Computed values

r2SCAN predicts that the (11-20) NbZr3C2N2 surface (space group P-6m2) (6.3 Å slab) has a surface energy of 2.93 J/m2.

r²SCAN-L predicts that Pd2NiIn3 (space group P4/mmm) has a density of states within about 0.4 eV of the Fermi level of 0.385 states/eV per atom.

mBEEF predicts that Pb substituting for Bi in ScTl2BiS4 (space group P2/m) (1 in 4) (remark: doubtful: it includes the strain energy of another functional's geometry) has a substitution energy of 0.51 eV.

HSE06 gives AlB7P6As2 (space group P3m1) a density of states within about 0.4 eV of the Fermi level of 0.118 states/eV per atom.

rVV10 gives a (10-10) slab of cesium potassium iodide (Cs2KI3) (space group P-3m1) (13.6 Å slab) an electron affinity of 2.69 eV.

TM predicts that Bi substituting for Ti (site 2 of 2) in La4Ti3O12 (space group R-3) (1 in 6) (remark: doubtful: it includes the strain energy of another functional's geometry) has a substitution energy of 7.82 eV.

LDA gives a (100) slab of cobalt nickel silicide (CoNiSi4) (space group Pmmn) (3.8 Å slab) a work function of 4.81 eV.

r²SCAN+D3(BJ) predicts that strontium tin oxide (SrSnO2) (space group Pmmn) has a volume of 20.6 Å³/atom.

r2SCAN predicts that Zn4Cd4S5Te3 (space group P3m1) has a calculated gap between filled and empty levels of 0.188 eV.

PBEsol gives a (010) slab of copper cadmium gallium sulfide (CuCdGaS3) (space group Cm) (7.7 Å slab) an electron affinity of 4.01 eV.

r2SCAN gives neutral interstitial H in intermetallic YSc2Zn (space group P4mm) (periodic cell with 32 atoms) a largest shift of a host atom of 0.038 Å.

PBEsol predicts that Ga2InB2Sb5 (space group R3m) has a density of states within about 0.2 eV of the Fermi level of 0.126 states/eV per atom.

PBEsol predicts that ordered RhIn0.25Al0.75 (space group P4/mmm) (remark: doubtful: the average over energy may be far from the value at the Fermi level itself, and can even change the other way) has a density of states within about 0.4 eV of the Fermi level of 0.327 states/eV per atom.

rVV10 gives a free-standing 2D crystal of ordered Ge0.4Si0.6C (space group Imm2) (1L) (remark: doubtful) a cleavage energy of 0.47 J/m2.

LDA gives an Ag atom occupying a Ge lattice site in zinc metagermanate (ZnGeO3) (space group Pnma) (substituted fraction x = 1/8) a calculated widest gap near the Fermi level of 1.011 eV and a calculated gap between filled and empty levels of 0.182 eV.

r2SCAN gives a neutral Se-site vacancy (next to 2 Hf and 1 Ta) in a sheet of hafnium zirconium tantalum selenide (HfZrTa2Se8) (36-atom supercell, referenced to the pure elements) a formation energy of 2.67 eV.

r²SCAN+rVV10 gives the (110) beta-nickel pyrophosphate surface (14.9 Å slab) (remark: not the ground state) a magnetic moment of 0.36 μB/atom.

r2SCAN predicts that intermetallic CsKZnSn (space group Ama2) has a lattice constant a of 6.804 Å, a lattice constant b of 8.243 Å, a lattice constant c of 11.48 Å, a density of 3.673 g/cm³, a mean distance to the nearest neighbour of 3.186 Å and a shortest distance between two atoms of 2.584 Å.

r2SCAN gives the (0001) intermetallic Ti4Co3 surface (space group P63/m) (4.2 Å slab) a calculated band gap of 0.00 eV.

MS-PBEl gives the (100) intermetallic WPt3 surface (space group Pmmn) (9.1 Å slab) a work function of 5.34 eV.

mBEEF predicts that Cu substituting for Ni in LiZrNiIn (space group F-43m) (1 in 8) (remark: doubtful) has a net spin moment of the cell of 0.331 μB and a largest spin moment on one atom of 0.036 μB.

PBEsol gives the (001) intermetallic CoPt2 surface (space group Cmcm) (5.7 Å slab) a density of states within about 0.2 eV of the Fermi level of 1.374 states/eV per atom, a spin polarisation near the Fermi level of -44.69 % and a largest spin moment on one atom of 2.076 μB.

PBEsol predicts that ordered Mg0.5Cd0.5Te (space group Fdd2) has an electron effective mass of 0.12 m_e.

vdW-DF3-opt2 predicts that the (001) surface of WPd12 (space group Im-3) (11.0 Å film) has a density of states within about 0.2 eV of the Fermi level of 1.125 states/eV per atom.

PBEsol predicts that a (100) slab of beryllium cadmium selenide (BeCdSe2) (space group Pna21) (13.5 Å slab) has a surface energy of 0.39 J/m2.

r2SCAN predicts that a (010) slab of barium monosilicide (BaSi) (space group Pnma) (10.2 Å slab) has a work function of 2.54 eV.

BLYP predicts that the (110) surface of V3Mn (space group Fm-3m) (6.1 Å film) (remark: doubtful: it includes the strain energy of another functional's geometry) has a surface energy of 2.33 J/m2.

PET-OMat-S (machine-learned potential) predicts that neutral interstitial H in ZrHfO2Se2 (space group Pmm2) (24-atom supercell, referenced to the pure elements) has a formation energy of -0.07 eV.

LDA predicts that a (001) film of IrNiO4 (about 10 Å thick (on the ordered crystal's own axes)) (remark: doubtful) has a work function of 6.12 eV.

HSE06 gives a (100) slab of hafnium tantalum silicide (HfTaSi) (space group P4/nmm) (9.5 Å slab) a work function of 4.27 eV.

r2SCAN predicts that niobium selenide (Nb2Se) (space group C2/m) has a lattice constant a of 14.05 Å, a lattice constant b of 3.437 Å, a lattice constant c of 9.338 Å, a density of 7.806 g/cm³, a mean distance to the nearest neighbour of 2.675 Å and a β of the conventional cell of 92.43 °. In the lab, it shows a = 13.992, b = 3.422, c = 9.283 Å (crystal structure determination, on the paper's own axes).

PBEsol+DMFT gives the (110) intermetallic CoPd2Al3 surface (space group P4/mmm) (8.2 Å slab) a largest lasting moment of a d shell in the paramagnet of 0.495 μB, a largest instantaneous moment of a d shell of 1.393 μB and a mass enhancement of the quasiparticles of 1.482.